Computed values

We ran optPBE-vdW on Zn7V (Fm-3m) and found that its mean atomic volume is 15 Å3/atom. When PbSr3O4 (I4mm) is calculated with r2SCAN+rVV10, the mean atomic volume is 17 Å3/atom. We ran DFT-r2SCAN on Sn5S2Te3 (Cm) (+1% biaxial strain in the (001) plane) and found that its mean atomic volume is 30 Å3/atom. We ran DFT-PBEsol on SnBa3S4 (Pmm2) (P = 2 GPa) and found that its mean atomic volume is 28 Å3/atom. When AgMgSe2O6 (C2/m) is calculated with DFT-PBEsol, the mean atomic volume is 15 Å3/atom. We ran MACE-MPA-0 (machine-learned potential) on Ga3AlPAs3 (R3m) (at 6 GPa) and found that its mean atomic volume is 21 Å3/atom. We ran DFT-HSE06 on CsLi2Cl3 (Immm) and found that its mean atomic volume is 25 Å3/atom. We ran HSE06+D3(BJ) on ZrNb2Se4Te2 (P3m1) and found that its mean atomic volume is 22 Å3/atom. We ran DFT-r2SCAN on BeHg3S2Se2 (Fmm2) (+1% biaxial strain in the (001) plane) and found that its mean atomic volume is 24 Å3/atom. We ran DFT-HSE06 on Cu2TiSc (Pmma) (remark: doubtful) and found that its mean atomic volume is 16 Å3/atom. We ran DFT-r2SCAN on Al3NP2 (P3m1) and found that its mean atomic volume is 17 Å3/atom. When HgNa2GeSSe3 (Cm) is calculated with DFT-PBEsol, the mean atomic volume is 25 Å3/atom. When NiRhLaP2 (I-4m2) is calculated with DFT (LDA), the mean atomic volume is 15 Å3/atom. In the lab, NbIr (P4/mmm) shows a volume of 15.68 Å³/atom (diffraction). We ran DFT-PBEsol on NbIr (P4/mmm) and found that its mean atomic volume is 16 Å3/atom. We ran BEEF-vdW on Al2GaInN4 (C2/m) (P = 5 GPa) and found that its mean atomic volume is 10 Å3/atom. When AlCuSSe (Cc) is calculated with SevenNet-0 (machine-learned potential), the mean atomic volume is 20 Å3/atom.